MoSSe, two-dimensional structure
functional: LDA
remark: doubtful
E_vac − E_CBM: 4.21 eV

Mo2HfCN2 (I4/mmm)
functional: PW91
near-Fermi-level density of states (DOS, window half-width ≈ 0.2 eV): 0.579 states/eV per atom

Al4P3N (P-43m)
functional: PBEsol
ΔEf: -0.64 eV per atom

Ba2HfPbO6 (P4/mmm)
functional: SevenNet-l3i5 (machine-learned potential)
average volume per atom: 15.6 Å^3/atom

hcp Ag (P63/mmc)
functional: LDA
average volume per atom: 16.3 Å^3/atom
observed: volume = 17.81 Å³/atom (diffraction)

WMoO6, two-dimensional structure, +1.2% uniaxial strain along a shortest lattice vector
functional: PW91
remark: doubtful
E_vac − E_CBM: 7.02 eV

SnSiO4 (C2)
functional: LDA
theoretical min. direct gap: 2.995 eV

In3GaTe2Se2 (P3m1), +1.6% biaxial strain in the (0001) plane
functional: r2SCAN+D3(BJ)
unit-cell edge length a: 4.169 Å
lattice parameter c: 17.05 Å
crystal density: 5.351 g/cm^3
mean NN distance: 2.697 Å
smallest first-neighbour distance of tellurium: 2.807 Å
largest Te–ligand distance in the first coordination shell: 2.810 Å